Calculated properties

Task: estimate the optB88-vdW result for MnP-type IrSi [Pnma].
Answer: total magnetic moment per atom 0.00 μ_B/atom

Task: estimate the HSEsol result for pyrite-type osmium diselenide.
Answer: computed smallest direct band-gap energy Eg,dir 0.87 eV

Task: estimate the r2SCANh result for cubic barium stannate.
Answer: V/N 14.0 A^3/atom
In the lab, it shows a volume of 13.87 Å³/atom (diffraction).

Task: estimate the G0W0 and the Bethe-Salpeter equation, for the lowest exciton, which may be dark or indirect result for NaInTe₂O₆ [Pbca] (at the r2SCAN geometry).
Answer: computed optical bandgap 4.50 eV

Task: estimate the revPBE result for B1 cesium hydride.
Answer: elastic tensor component C33 15.7 GPa, elastic tensor component C44 5.9 GPa and elastic tensor component C66 5.9 GPa

Q: What does G0W0@r2SCAN give for tetragonal lead tungstate (at the r2SCAN geometry)?
A: The computed Eg is 5.09 eV.
Experimentally, it has a band gap of 3.9 eV (scheelite).

Q: What does optB86b-vdW give for Y₅Si₃ [P6₃/mcm]?
A: The cell length a is 8.415 Å and the c-axis lattice parameter is 6.325 Å.
Measurements on Y5Si3 (P63/mcm) find a = 8.4, c = 6.3 Å (D8_8).

Q: What does r2SCANh give for B1 lanthanum monosulfide?
A: The V/N is 25.4 A^3/atom.
As measured, LaS (Fm-3m) has a volume of 24.24 Å³/atom (diffraction).

Task: estimate the r2SCANh result for CsDyCdSe3 [Cmcm] (remark: 4f levels left out).
Answer: computed smallest direct band-gap energy Eg,dir 3.23 eV
When CsDyCdSe3 (Cmcm) is measured, the band gap is 2.57 eV (single crystal, (010) face).

Q: What does r2SCAN+D3 give for ordered chalcopyrite zinc tin phosphide (remark: of the electrons alone, at long wavelengths)?
A: The refractive index n is 3.24 and the Δn is 0.00154.

Task: estimate the SCAN result for cubic Mo₄GaS₈.
Answer: computed Eg 0.35 eV

Task: estimate the r2SCAN+D4 result for LaV2Al20 [Fd-3m].
Answer: V/N 16.4 A^3/atom
As measured, LaV2Al20 (Fd-3m) has a volume of 16.99 Å³/atom (diffraction).

Q: What does revTPSS give for filled skutterudite Ru₄LaP₁₂?
A: The V/N is 15.3 A^3/atom.

Task: estimate the rVV10 result for C15 Zn₂Zr [Fd3̄m].
Answer: longitudinal acoustic velocity (vL) 5.04 km s⁻¹, transverse sound velocity 2.85 km s⁻¹ and θ_Debye 367 K
When it is measured, the Debye temperature is 327 K (cubic Laves phase, MgCu2 type, polycrystal, calorimetric, at 0 K, zero field).

Task: estimate the BLYP result for MgCr2O4 [Cmcm].
Answer: cell length a 2.883 Å, unit-cell edge length b 9.641 Å and c-axis lattice parameter 9.856 Å
As measured, it has a = 2.851, b = 9.489, c = 9.679 Å (powder, X-ray diffraction, on the paper's own axes).

Task: estimate the PBEsol result for Ni2Mo3O8 [P63mc].
Answer: cell length a 5.725 Å and c-axis lattice parameter 9.688 Å
Experimentally, it has a = 5.747, c = 9.863 Å (15 K, neutron powder diffraction).

Q: What does AM05 give for Fe₄CaSb₁₂ skutterudite?
A: The site-resolved spin magnetic moment of Fe is 0.50 μB.

Task: estimate the PBE result for strontium peroxide [I4/mmm].
Answer: V/N 14.4 A^3/atom
Experimentally, SrO2 (I4/mmm) has a volume of 13.76 Å³/atom (diffraction).

Task: estimate the rev-vdW-DF2 result for cubic rubidium borohydride [F4̄3m].
Answer: V/N 13.6 A^3/atom

Q: What does revPBE+D3 give for La3CuO2S3 [Pnma]?
A: The ΔHf is -2.48 eV/atom.

Task: estimate the HSE06, corrected for spin-orbit coupling result for thallium lead iodide [Cmcm].
Answer: ΔHf -0.65 eV/atom

Task: estimate the BLYP result for antifluorite potassium oxide.
Answer: cell length a 6.554 Å
Experiment gives it a = 6.436 Å (anti-fluorite, 298 K).

Task: estimate the PBEsol result for tetraberyllium boride [P4/nmm].
Answer: V/N 7.8 A^3/atom
When it is measured, the volume is 8.00 Å³/atom (diffraction).

Q: What does HSE06 give for potassium iodide [Fm3̄m] (geometry optimized at the r²SCAN+rVV10 level)?
A: The computed smallest direct band-gap energy Eg,dir is 5.03 eV.
Measurements on KI (Fm-3m) find a band gap of 6.2 eV (B1 (NaCl-type)).